trigonal Co1 Ti2 in P-3m1 / DFT (PBE) / cell volume per atom 14.7 Å3/atom [observed: Co1 Ti2 (Fd-3m): volume = 12.70 Å³/atom (diffraction)]